PBEsol gives Cu2CdSnO4 [P-31m] an average volume per atom of 14 Å³ per atom. PBE gives Ge4S3Se5 [C2] (+1% biaxial strain in the (001) plane) an average volume per atom of 29 Å³ per atom. PET-OMat-S (machine-learned potential) gives LaScAl2O6 [P4/mmm] (at 15 GPa) an average volume per atom of 10 Å³ per atom. SevenNet-l3i5 (machine-learned potential) gives TaSbS5 [I4mm] an average volume per atom of 38 Å³ per atom. SevenNet-l3i5+D3(BJ) (machine-learned potential) predicts that Sc2GaAlO6 [Cm] has an average volume per atom of 11 Å³ per atom. PBE gives Ti2Ru4PtAl3 [R3m] (-3% uniaxial strain along [0001]) an average volume per atom of 14 Å³ per atom. SevenNet-l3i5+D3(BJ) (machine-learned potential) gives Ga5Al3P4As4 [Cm] an average volume per atom of 21 Å³ per atom. Experiment gives AlAs (F-43m) a volume of 22.67 Å³/atom (diffraction). PBEsol predicts that AlAs has an average volume per atom of 23 Å³ per atom. CHGNet 0.3.0 (machine-learned potential) predicts that Ru3Ir [Imm2] (-0.8% biaxial strain in the (100) plane) has an average volume per atom of 14 Å³ per atom. As measured, PbTiO3 (P4mm) has a volume of 12.63 Å³/atom (diffraction). PBEsol predicts that cubic PbTiO3 (started as Pmmm) has an average volume per atom of 12 Å³ per atom. SevenNet-0 (machine-learned potential) predicts that Au2PbPAs [Amm2] has an average volume per atom of 24 Å³ per atom. As measured, LiGaS2 (Pna21) has a volume of 19.90 Å³/atom (diffraction). PBEsol predicts that orthorhombic LiGaS2 has an average volume per atom of 20 Å³ per atom.